formula; space group; system; method; remark; result; experiment
rhombohedral Al2Ga3In2Sb7; R3m; -; PET-MAD-S 1.6 (machine-learned potential); -; enthalpy of formation -0.23 eV per atom; -
orthorhombic GaIn3Au2Ti2; Fmmm; -; PBEsol; -; enthalpy of formation -0.30 eV per atom; -
chalcopyrite zinc tin antimonide; -; -2% [110] uniaxial strain; r²SCAN; -; "cell parameter a 6.250 Å; cell parameter along the c axis 12.79 Å; density 5.687 g/cc; average nearest-neighbor distance 2.676 Å; shortest center-to-vertex distance in the Sb coordination polyhedron 2.628 Å; longest Sb–neighbour distance in the first coordination sphere 2.833 Å"; unstrained ZnSnSb2 (chalcopyrite, I-42d): a = 6.273, c = 12.546 Å (298 K), density = 5.752 g/cm³ (X-ray)
orthorhombic AlInAsSb; Pmm2; -1.2% biaxial strain parallel to (100); PET-MAD-S 1.6 (machine-learned potential); -; "strain energy 2.838 meV/atom; half-trace of the in-plane stress tensor (compression negative) -1.297 GPa"; -
tetragonal silica; I-42d; -; HSE06; -; V/N 15.5 Å^3/atom; SiO2 (P3121): volume = 12.62 Å³/atom (diffraction)
zinc telluride; -; -; r²SCAN; -; V/N 28.6 Å^3/atom; volume = 28.22 Å³/atom (diffraction)
HfGe; Pnma; -; AM05; -; enthalpy of formation -0.73 eV per atom; -
Cs2NaInBr3Cl3; Fmm2; -; PBEsol; doubtful: the cell and its end members may not have kept one structure; mixing energy relative to Cs2NaInCl6 and Cs2NaInBr6 in the Fm-3m structure 4.172 meV/atom; -
LaAg2Al2; I4/mmm; -1.5% biaxial strain in the (110) plane; LDA; -; "electronic density of states near the Fermi level (within about 0.2 eV) 0.599 states/eV per atom; strain energy 3.351 meV/atom; half-trace of the in-plane stress tensor (compression negative) -1.779 GPa"; -
orthorhombic Mo2GeSi3; Amm2; -; r²SCAN; -; calculated bandgap energy 0.00 eV; -
trigonal VTi4ZrN6; P3m1; -; PET-OMAD-S (machine-learned potential); -; "C44 190.8 GPa; Poisson's ratio from the Hill-averaged bulk and shear moduli 0.268; speed of sound (longitudinal, polycrystalline) 8.787 km/s; speed of sound (shear waves, polycrystal) 4.949 km/s; Θ_D (elastic) 772.9 K"; -
monoclinic TaInSr2O6; C2/m; -; HSE06; -; calculated bandgap energy 5.77 eV; TaInSr2O6 (P21/c): band gap = 3.84 eV (powder, diffuse reflectance)
tetragonal PtCaGeH; P4/nmm; -; PBEsol; -; softest optical mode frequency at q = 0 (negative if unstable) 90.09 cm-1; -
tetragonal In4BaGe2Si; P4/mmm; lattice parameters set to BaMg4Ge2Si values; HSE06; -; electronic density of states near the Fermi level (within about 0.2 eV) 0.567 states/eV per atom; -
CuGeAs2; I-42d; -; HSE06; -; calculated bandgap energy 0.00 eV; -
cubic Sn6SiO8; F-43m; under an applied pressure of 2.5 GPa; MACE-MPA-0 (machine-learned potential); -; V/N 17.5 Å^3/atom; Sn6SiO8 (P63mc) at ambient pressure: volume = 18.77 Å³/atom (diffraction)
Cu2Si; Fm-3m; -; r²SCAN; -; V/N 13.7 Å^3/atom; -
trigonal GaScN2; P3m1; [1-100] axis strained by -4.5%, remaining dimensions unchanged; r²SCAN; -; "strain energy 22.95 meV/atom; uniaxial normal stress (compression negative) -12.59 GPa"; -
BiVO4; C2; -; r2SCAN+D3(BJ)-ATM; -; "average ε_∞ 4.665; long-wavelength index of refraction (isotropic average) 2.160"; BiVO4 (phase not stated): refractive index = 2.45 (at 670 nm, mean index)
rhombohedral GePb8C; R3m; -; r²SCAN; -; softest optical mode frequency at q = 0 (negative if unstable) 12.81 cm-1; -
rhombohedral tungsten diboride; R-3m; -; r²SCAN; -; electronic density of states near the Fermi level (within about 0.2 eV) 0.285 states/eV per atom; -
monoclinic GaIn2AsPSb; Cm; sheared by +2.25% between the [100] and [010] axes; r²SCAN; -; "strain energy 1.100 meV/atom; shear stress 0.569 GPa"; -
Cu3AsS4; P-43m; -; HSE06; -; V/N 18.4 Å^3/atom; Cu3AsS4 (Pmn21): volume = 18.46 Å³/atom (diffraction)
rhombohedral PtBa2Si; R3m; -; AM05; -; enthalpy of formation -0.69 eV per atom; -